Simulation summary

formula & space group & system & method & remark & result & lab value \\
\hline
CsH$_{2}$O$_{4}$Sb & P2$_{1}$ & -2.25% biaxial strain in (001), no Poisson relaxation & PBE+D3 & doubtful & hole effective mass (harmonic mean over directions) 7.511 m_0 & - \\
MnNbF7 & P21/m & - & PBE+U & - & volume per atom 13.9 A^3/atom & - \\
SnCrO3 & P21/m & - & PBE+U & - & magnetic moment 0.60 μB/atom & - \\
BaSrTi2O6 & R3m & - & PBE & - & unit cell dimension a 5.660 Å; unit-cell parameter c 13.94 Å; volumetric mass density 5.365 g/cc; mean NN distance 2.058 Å & - \\
RbLuAsI & R3m & at 1 GPa & SCAN & - & volume per atom 32.7 A^3/atom & - \\
Br$_{2}$CsIPb & P4/mmm & [110] axis strained uniaxially by +1.6% & PBEsol & - & strain energy per atom 0.569 meV per atom; applied uniaxial stress (σ > 0 for tension) 0.273 GPa & - \\
NiSi$_{8}$Ti$_{3}$ & Pm$\bar{3}$m & - & PBEsol & - & D(E) averaged from about 0.4 eV below to about 0.4 eV above E$_{F}$ 0.635 states/eV per atom & - \\
C$_{2}$PdRb$_{2}$ & P$\bar{3}$m1 & biaxial ε$_{∥}$ = -1.5%, (0001) plane & PBE & - & unit cell dimension a 5.374 Å; unit-cell parameter c 5.304 Å; volumetric mass density 3.773 g/cc; mean NN distance 2.172 Å; shortest center-to-vertex distance in the C coordination polyhedron 1.273 Å; maximum first-shell C–neighbour separation r$_{max}$ 1.273 Å & unstrained C2PdRb2 (P-3m1): a = 5.36 Å (295 K, synchrotron powder diffraction) \\